{"compound": "L10 PdAu", "space_group": "P4/mmm", "method": "DFT-r2SCAN", "ρλ product along [001] [10⁻¹⁶ Ω m²]": 9.185}
{"compound": "In3AgLa2", "space_group": "P3m1", "system": "at 3 GPa", "method": "DFT-HSE06", "remark": "without LO-TO splitting", "maximum zone-center phonon frequency (no LO-TO splitting) [cm⁻¹]": 168}
{"compound": "Zn4MgS4Se", "space_group": "R3m", "system": "+3% biaxial strain in the (0001) plane, other dimensions held", "method": "DFT-PBEsol", "static dielectric constant": 9.7}
{"compound": "Mg2SiGeAs4", "space_group": "I-4", "method": "PET-OMat-S (machine-learned potential)", "formation enthalpy [eV atom⁻¹]": -0.28}
{"compound": "Cu2YGeP", "space_group": "I4mm", "method": "DFT-r2SCAN", "theoretical band gap E_g [eV]": 0.00}
{"compound": "NbTa4VC6", "space_group": "P3m1", "method": "PET-MAD-S 1.6 (machine-learned potential)", "formation enthalpy [eV atom⁻¹]": -0.69}
{"compound": "ZnCuTiMg", "space_group": "F-43m", "method": "rev-vdW-DF2", "formation enthalpy [eV atom⁻¹]": -0.10}
{"compound": "RhNbZr2", "space_group": "P4/mmm", "method": "MACE-MPA-0 (machine-learned potential)", "remark": "doubtful: the cell is unstable against strain in DFT", "elastic stiffness coefficient c44 [GPa]": 33.01, "Poisson's ratio (Hill)": 0.369, "longitudinal wave speed c_L in a polycrystal [km/s]": 4.847, "transverse wave speed c_T in a polycrystalline solid [km/s]": 2.211, "Debye characteristic temperature from elastic data [K]": 277.4}
{"compound": "Al2Ca2Se5", "space_group": "P-3m1", "method": "vdW-DF3-opt1", "average volume per atom [Å³ per atom]": 25.5}
{"compound": "Cu4ScLuO8", "space_group": "I-4", "method": "DFT-HSE06", "electronic DOS in a window of about ±0.4 eV centered on the Fermi energy [states/eV per atom]": 0.134, "spin polarisation in the vicinity of the Fermi level [%]": 100, "maximum site-projected spin moment [Bohr magnetons]": 0.477, "mixing enthalpy with respect to I41/a ScCu2O4 and I41/a LuCu2O4 [meV/atom]": 2.094}
{"compound": "GeSb", "space_group": "Fm-3m", "system": "on the lattice of AuSb", "method": "DFT-r2SCAN", "remark": "doubtful", "average Fermi velocity [10⁵ m/s]": 15.25}
{"compound": "Cu3Au-type SnPd3", "measured": "a = 3.976 Å (diffraction)", "method": "DFT-r2SCAN", "unit-cell edge length a [Å]": 4.008, "crystal density [g/cm³]": 11.30, "⟨d_NN⟩ [Å]": 2.834, "average distance d_avg from Sn to the 12 nearest atoms [Å]": 2.834}
{"compound": "Mo4HfSe10", "space_group": "P-3m1", "system": "on the lattice of HfSn4Se10", "method": "PBEsol+DMFT", "largest long-lived d-shell local moment in the paramagnetic state [Bohr magnetons]": 1.487, "instantaneous d-shell moment (maximum over sites) [Bohr magnetons]": 2.293, "quasi-particle mass in units of the bare band mass": 2.619}
{"compound": "MoRb2Cl4Br2", "space_group": "I4/mmm", "method": "DFT-PBEsol", "remark": "without LO-TO splitting", "maximum zone-center phonon frequency (no LO-TO splitting) [cm⁻¹]": 320}
{"compound": "Si3CGe2", "space_group": "I-4m2", "method": "r²SCAN+rVV10+SOC", "electronic DOS in a window of about ±0.2 eV centered on the Fermi energy [states/eV per atom]": 0.042}
{"compound": "Zn2PBr", "space_group": "P-4m2", "method": "DFT-PBEsol", "formation enthalpy [eV atom⁻¹]": -0.46}
{"compound": "Pb4CGe3", "space_group": "P-4m2", "system": "+3% biaxial strain in the (001) plane, other dimensions held", "method": "DFT-PBEsol", "electronic DOS in a window of about ±0.2 eV centered on the Fermi energy [states/eV per atom]": 0.279, "strain-induced change in total energy [meV/atom]": 15.64, "mean in-plane stress σ_∥ (positive = tensile) [GPa]": 2.787}
{"compound": "ZrAg3KSe4", "space_group": "P-43m", "method": "DFT-HSE06", "remark": "doubtful: it includes the strain energy of another functional's geometry", "formation enthalpy [eV atom⁻¹]": -0.89}
{"compound": "ZrTlCsF6", "space_group": "P312", "method": "SCAN0", "theoretical minimum direct band gap [eV]": 7.426}
{"compound": "GaTaSeCl4", "space_group": "C2", "system": "-2% uniaxial strain along [100]", "method": "DFT-HSE06", "theoretical band gap E_g [eV]": 2.46}
{"compound": "TaAgCs2Se4", "space_group": "Fddd", "system": "+2% uniaxial strain along [010]", "method": "DFT-r2SCAN", "average volume per atom [Å³ per atom]": 36.6}
{"compound": "In2O3", "space_group": "P63/mmc", "measured": "In2O3 (cubic bixbyite, Ia-3): highest zone-centre phonon 636.2 cm⁻¹ (single crystal, 10 K, Raman spectroscopy)", "method": "DFT-PBEsol", "remark": "without LO-TO splitting", "maximum zone-center phonon frequency (no LO-TO splitting) [cm⁻¹]": 600}
{"compound": "CoFeB", "space_group": "Ima2", "method": "DFT-PBEsol", "total magnetic moment per atom [μB/atom]": 0.97}
{"compound": "Cd4SSe2Te", "space_group": "Cm", "method": "optB88-vdW", "remark": "doubtful: it includes the strain energy of another functional's geometry", "formation enthalpy [eV atom⁻¹]": -0.59}